Calculated properties

We ran r2SCAN on cubic V-W compound V₃W₅ [#229] (same cell size and shape as Ta₃W₅) and found that its density of states within about 0.2 eV of the Fermi energy is 0.718 states/eV per atom.
We ran r2SCAN on orthorhombic Lu-Pt compound LuPt [#63] (same cell size and shape as YPt) and found that its density of states within about 0.2 eV of the Fermi energy is 0.602 states/eV per atom, its average vF is 5.228 10⁵ m/s, its direction-averaged ωp is 5.073 eV and its mean ρ0 × λ over crystal directions is 12.35 10⁻¹⁶ Ω m².
We ran LDA on trigonal Zr₃S₅Te [#156] (ε_[112̄0] = -1.5%, uniaxial) and found that its density of states within about 0.2 eV of the Fermi energy is 0.205 states/eV per atom, its E(ε) − E(0) is 1.815 meV per atom and its uniaxial normal stress (compression negative) is -1.884 GPa.
We ran r2SCAN on TaW2CN2 [Amm2] and found that its density of states within about 0.2 eV of the Fermi energy is 0.342 states/eV per atom, its direction-averaged ωp is 4.308 eV and its mean ρ0 × λ over crystal directions is 12.81 10⁻¹⁶ Ω m².
When tetragonal La-Hf-Rh compound LaHfRh₂ [#123] is calculated with r2SCAN+SOC, the density of states within about 0.2 eV of the Fermi energy is 0.764 states/eV per atom and the average vF is 3.365 10⁵ m/s.
When rhombohedral Ni-Pt compound NiPt [#166] is calculated with PBEsol+SOC, the density of states within about 0.2 eV of the Fermi energy is 1.532 states/eV per atom, the largest atomic spin magnetic moment is 0.737 μ_B and the largest magnitude of the atomic orbital moment μL is 0.068 μ_B. Measurements on Ni0.5Pt0.5 (alloy, Fm-3m) find an ordered moment of 0.28 μB (for Ni, magnetic diffuse neutron scattering).
We ran HSE03+SOC on tetragonal barium magnesium germanide (BaMg₂Ge₂) [#139] (same cell size and shape as BaMg₂Au₂) and found that its density of states within about 0.2 eV of the Fermi energy is 0.495 states/eV per atom.
We ran PBEsol+D3(BJ) on orthorhombic Al₄N₃As [#25] and found that its density of states within about 0.2 eV of the Fermi energy is 0.103 states/eV per atom.